When TiSi (Cmmm, no. 65) (under biaxial strain of +1.5% in the (010) plane) is calculated with PET-OMat-S (machine-learned potential), the lowest optical phonon at the zone centre (negative if imaginary) is 160.6 cm⁻¹.

When CsSrBr3 (Cm, no. 8) (using the CsSrI3 cell parameters) is calculated with PBEsol (remark: doubtful: the cells may differ in a second way, such as a distortion that only some of them made, so their differences needn't come from the stated change), the hole mass (harmonic mean over directions) is 2.569 m_e.

We ran PBEsol on rhombohedral NdOF (under biaxial strain of -4.5% in the (0001) plane) and found that its largest spin moment on one atom is 2.826 μB, its energy relative to the unstrained cell is 44.34 meV/atom and its mean in-plane stress, positive in tension is -11.14 GPa.

We ran PET-OMAD-S (machine-learned potential) on alpha-Ta5Si3 (I4/mcm) (+2.4% biaxial strain in the (001) plane, other dimensions held) and found that its energy relative to the unstrained cell is 26.60 meV/atom and its mean in-plane stress, positive in tension is 10.78 GPa.

When cubic perovskite CsPbCl3 is calculated with CHGNet 0.3.0 (machine-learned potential) (remark: without LO-TO splitting), the top optical phonon is 85 cm-1.

We ran PBEsol on WMoO6 (Pmm2) (-0.75% uniaxial strain along [001]) and found that its longest distance from W to its first shell of neighbours is 1.900 Å and its mean transverse strain is 0.117 %.

We ran PBE on RbCaBr2I (Pmma, no. 51) (-1.2% uniaxial strain parallel to [001]) and found that its mean electron mass is 0.35 m_e.

When PtPdSe4 (P2/m, no. 10) is calculated with PBE (remark: doubtful: it includes the strain energy of another functional's geometry), the energy of formation is -0.32 eV/atom.

We ran r2SCAN on CaSrTi2O6 (Amm2, no. 38) ((001)-plane biaxial strain: -3%, cell clamped out of plane) and found that its mean distance to the nearest neighbour is 2.003 Å, its shortest distance from Ti to its first shell of neighbours is 1.855 Å and its longest distance from Ti to its first shell of neighbours is 1.993 Å.

We ran r2SCAN+D3(BJ) on rock-salt RbBr (Fm-3m, no. 225) (-1% uniaxial strain parallel to [001]) and found that its volume is 40.1 Å³/atom. Measurements on unstrained RbBr (Fm-3m) find a volume of 40.65 Å³/atom (diffraction).

We ran PBEsol on TaCrC2 (R-3m) and found that its energy of formation is -0.24 eV/atom.

When GaB2N2P (P3m1, no. 156) (external pressure of 4 GPa) is calculated with GLLB-SC, the hole mass (harmonic mean over directions) is 0.380 m_e.

When Ba2Pd4PAs3 (P4mm, no. 99) is calculated with PBE, the volume is 22.4 Å³/atom.

When HfZrO4 (P-4m2, no. 115) (+1.2% uniaxial strain parallel to [001]) is calculated with PBEsol, the energy relative to the unstrained cell is 1.292 meV/atom and the uniaxial stress, positive in tension is 3.515 GPa.

We ran PBEsol on Li2HfMoO6 (R3, no. 146) (under biaxial strain of +0.8% in the (0001) plane) and found that its lattice constant a is 5.256 Å, its lattice constant c is 14.06 Å, its density is 5.689 g/cm³, its mean distance to the nearest neighbour is 1.941 Å, its shortest distance from O to its first shell of neighbours is 1.829 Å and its longest distance from O to its first shell of neighbours is 2.110 Å.

We ran PBE on Pb2HfSnO6 (P4/mmm) and found that its energy of formation is -1.87 eV/atom.

When HfMoN2 (P-6m2, no. 187) is calculated with PET-OMAD-S (machine-learned potential), the elastic constant C44 is 57.56 GPa, the Poisson's ratio (Hill average) is 0.364, the longitudinal speed of sound in a polycrystal is 5.747 km/s, the transverse speed of sound in a polycrystal is 2.659 km/s and the elastic Debye temperature is 385.8 K.

When TiWRu2 (P4/mmm) is calculated with PBEsol, the density is 12.58 g/cm³, the mean distance to the nearest neighbour is 2.623 Å, the lattice constant a is 2.955 Å, the lattice constant c is 6.558 Å and the mean distance from the W site to its 14 nearest neighbours is 2.870 Å.

We ran PBEsol on HfTi3O8 (Cm) (+1.2% biaxial strain in the (001) plane) and found that its computed band gap is 1.91 eV.

When a sheet of MgCdCl4 (+0.75% biaxial strain in its plane) is calculated with HSE06@PBE, the electron affinity is 3.17 eV.

When InGaAl2N4 (P-42m, no. 111) is calculated with LDA, the volume is 11.6 Å³/atom.

We ran PBE on PbZnSeTe (R3m, no. 160) (using the CdZnSeTe cell parameters) and found that its mean distance to the nearest neighbour is 2.534 Å and its mean distance from the Pb site to its 4 nearest neighbours is 2.845 Å.

When In2GaAlN4 (P3m1, no. 156) is calculated with HSE06@PBE, the computed band gap is 1.51 eV.

When Pb3Sb (Pm, no. 6) is calculated with PBEsol (remark: without LO-TO splitting), the top optical phonon is 77 cm-1.

We ran PBEsol on ThAu2 (P6/mmm) (at 1.5 GPa) and found that its density of states within about 0.2 eV of the Fermi level is 0.597 states/eV per atom and its mean Fermi velocity is 4.991 10⁵ m/s.

We ran AM05 on Ga2AlSb3 (I-4m2, no. 119) and found that its elastic constant C13 is 35.86 GPa, its elastic constant C33 is 79.87 GPa, its elastic constant C44 is 38.59 GPa, its Poisson's ratio (Hill average) is 0.246, its Vickers hardness (empirical estimate) is 4.657 GPa and its longitudinal speed of sound in a polycrystal is 4.250 km/s.

When SnGe5N8 (R-3m, no. 166) (external pressure of 8 GPa) is calculated with LDA, the lattice constant a is 5.807 Å, the lattice constant c is 14.34 Å, the density is 7.063 g/cm³, the mean distance to the nearest neighbour is 1.911 Å, the shortest distance from Sn to its first shell of neighbours is 2.071 Å and the longest distance from Sn to its first shell of neighbours is 2.071 Å.

We ran PET-OMat-S (machine-learned potential) on ScLuO3 (P3m1, no. 156) (-3% uniaxial strain parallel to [1-100]) and found that its energy relative to the unstrained cell is -0.535 meV/atom and its uniaxial stress, positive in tension is -0.304 GPa.

We ran rev-vdW-DF2 on Cu2WS2Se2 (P2, no. 3) and found that its lattice constant a is 5.354 Å, its lattice constant b is 5.448 Å, its lattice constant c is 5.454 Å, its density is 5.564 g/cm³, its mean distance to the nearest neighbour is 2.301 Å and its β of the conventional cell is 90.81 °.

When TiIrO4 (Cmmm) (+1.5% uniaxial strain along [001], other dimensions held) is calculated with PBEsol, the density of states within about 0.2 eV of the Fermi level is 0.381 states/eV per atom and the energy relative to the unstrained cell is 3.768 meV/atom.

When GeHf2O6 (C222, no. 21) is calculated with HSEsol, the computed band gap is 5.86 eV.

We ran PBEsol on FePtPdNi (R3m) (+1% biaxial strain in the (10-10) plane) and found that its volume is 13.2 Å³/atom.